{"compound": "La2O2(SeO4)", "space_group": "C2/c, No. 15", "method": "r2SCAN", "hole mass (along b) [m_e]": 2.0, "hole mass (along c) [m_e]": 3.1, "hole mass (normal to the bc plane) [m_e]": 41}
{"compound": "Ba2CaAs2", "space_group": "P21/c, No. 14", "method": "r2SCAN+rVV10", "hole mass (at 19° from [101]) [m_e]": 2.8, "hole mass (at 9° from [10−1]) [m_e]": 3.2, "hole mass (along b) [m_e]": 3.8}
{"compound": "Ba3Sr4Sn4", "space_group": "Immm, No. 71", "method": "r2SCAN", "hole mass (along c) [m_e]": 0.73, "hole mass (along a) [m_e]": 1.6, "hole mass (along b) [m_e]": 3.0}
{"compound": "PbVI4", "space_group": "C2/m, No. 12", "method": "r2SCAN+U+rVV10", "hole mass (at 11° from the normal to the ab plane) [m_e]": 1.4, "hole mass (at 11° from a) [m_e]": 1.7, "hole mass (along b) [m_e]": 2.0}
{"compound": "Dy5(BO3)2F9", "space_group": "C2/c, No. 15", "method": "r2SCAN", "hole mass (along c) [m_e]": 2.4, "hole mass (along b) [m_e]": 22}
{"compound": "bismuth(III) selenide (Bi2Se3)", "space_group": "P-3m1, No. 164", "method": "r2SCAN+rVV10", "hole mass (in the ab plane) [m_e]": 0.47, "hole mass (along c) [m_e]": 0.58, "experiment": "Bi2Se3 (R-3m): hole mass = 0.24 m_e (in the basal plane, magneto-transport), hole mass = 0.12 m_e"}
{"compound": "TlIBr", "space_group": "I4/mmm, No. 139", "method": "r2SCAN+rVV10", "hole mass (in the ab plane) [m_e]": 1.6, "hole mass (along c) [m_e]": 15}
{"compound": "ZnCr2SnO6", "space_group": "R3, No. 146", "method": "r2SCAN+U", "hole mass (in the ab plane) [m_e]": 5.8, "hole mass (along c) [m_e]": 2.8}
{"compound": "Sr2CaSnSe4", "space_group": "P2/m", "method": "r2SCAN+rVV10", "hole mass (at 12° from the normal to the ab plane) [m_e]": 0.43, "hole mass (along b) [m_e]": 0.90, "hole mass (at 12° from a) [m_e]": 1.8}
{"compound": "BiMnIn2S6", "space_group": "P-1", "method": "r2SCAN", "hole mass (at 12° from [11−1]) [m_e]": 1.5, "hole mass (at 15° from [111]) [m_e]": 2.2, "hole mass (at 25° from [1−10]) [m_e]": 5.4}
{"compound": "C11H6ClO3P", "space_group": "P-1, No. 2", "method": "r2SCAN+rVV10", "hole mass (at 23° from the normal to the ac plane) [m_e]": 5.1, "hole mass (along a) [m_e]": 15}
{"compound": "RbPuWO6", "space_group": "Imma, No. 74", "method": "r2SCAN", "hole mass (along b) [m_e]": 3.2, "hole mass (along c) [m_e]": 8.8, "hole mass (along a) [m_e]": 14}
{"compound": "InAlS2", "space_group": "C2/c, No. 15", "method": "r2SCAN+rVV10", "hole mass (at 6° from c) [m_e]": 0.21, "hole mass (along b) [m_e]": 0.76, "hole mass (at 6° from the normal to the bc plane) [m_e]": 0.93}
{"compound": "Ba2BrF3", "space_group": "P-3m1, No. 164", "method": "r2SCAN", "hole mass (in the ab plane) [m_e]": 2.4}
{"compound": "LiAgNiF4", "space_group": "Imma, No. 74", "method": "r2SCAN+U", "hole mass (along a) [m_e]": 17, "hole mass (along b) [m_e]": 21, "hole mass (along c) [m_e]": 28}
{"compound": "BaZn2V2O8", "space_group": "P-3", "method": "r2SCAN", "hole mass (in the ab plane) [m_e]": 11, "hole mass (along c) [m_e]": 3.8}
{"compound": "lithium hexafluoroniobate (LiNbF6)", "space_group": "R-3, No. 148", "method": "r2SCAN", "hole mass (in the ab plane) [m_e]": 15, "hole mass (along c) [m_e]": 12}
{"compound": "calciotantite (CaTa4O11)", "method": "r2SCAN", "hole mass (in the ab plane) [m_e]": 2.5, "hole mass (along c) [m_e]": 7.6}
{"compound": "Cs2KGa3F12", "space_group": "R-3m, No. 166", "method": "r2SCAN", "hole mass (in the ab plane) [m_e]": 26, "hole mass (along c) [m_e]": 30}
{"compound": "PbN2S2", "space_group": "P212121, No. 19", "method": "r2SCAN+rVV10", "hole mass (along c) [m_e]": 1.7, "hole mass (along b) [m_e]": 1.9, "hole mass (along a) [m_e]": 2.9}
{"compound": "CuTaO3", "space_group": "Pnma, No. 62", "method": "r2SCAN", "hole mass (along b) [m_e]": 5.6, "hole mass (along c) [m_e]": 7.1, "hole mass (along a) [m_e]": 9.9}
{"compound": "Nb2RhIrSn2", "space_group": "Pm, No. 6", "method": "r2SCAN", "hole mass (along b) [m_e]": 0.51, "hole mass (along [10−1]) [m_e]": 0.52, "hole mass (at 26° from the normal to the bc plane) [m_e]": 0.73}
{"compound": "C16H12N4S2", "space_group": "P-1, No. 2", "method": "r2SCAN+rVV10", "hole mass (at 12° from a) [m_e]": 8.1, "hole mass (at 19° from the normal to the ac plane) [m_e]": 46}
{"compound": "Zr2At3Br3", "space_group": "P-62m, No. 189", "method": "r2SCAN+rVV10", "hole mass (in the ab plane) [m_e]": 5.1, "hole mass (along c) [m_e]": 0.11}
{"compound": "Y2H2IBr3", "space_group": "P3m1, No. 156", "method": "r2SCAN+rVV10", "hole mass (in the ab plane) [m_e]": 1.4}
{"compound": "Rb5SmO4", "space_group": "Pmmn, No. 59", "method": "r2SCAN+rVV10", "hole mass (along a) [m_e]": 2.7, "hole mass (along b) [m_e]": 4.4, "hole mass (along c) [m_e]": 5.2}
{"compound": "BaCo(SeO3)2", "space_group": "Pnma, No. 62", "method": "r2SCAN+U", "hole mass (along b) [m_e]": 10, "hole mass (along c) [m_e]": 20, "hole mass (along a) [m_e]": 24}
{"compound": "KMg2AlF8", "space_group": "C2/m, No. 12", "method": "r2SCAN", "hole mass (along a) [m_e]": 2.1, "hole mass (along b) [m_e]": 27}
{"compound": "LaClF2", "space_group": "Cmcm", "method": "r2SCAN", "hole mass (along c) [m_e]": 1.1, "hole mass (along b) [m_e]": 20}
{"compound": "Y2Ag2US6", "space_group": "C2/m, No. 12", "method": "r2SCAN", "hole mass (at 2° from a) [m_e]": 4.9, "hole mass (at 2° from the normal to the ab plane) [m_e]": 10, "hole mass (along b) [m_e]": 14}
{"compound": "Li2BaSnTe4", "space_group": "I-42m, No. 121", "method": "r2SCAN+rVV10", "hole mass (in the ab plane) [m_e]": 0.44, "hole mass (along c) [m_e]": 1.3}
{"compound": "HgInSeCl", "space_group": "P3m1, No. 156", "method": "r2SCAN+rVV10", "hole mass (in the ab plane) [m_e]": 0.85, "hole mass (along c) [m_e]": 1.2}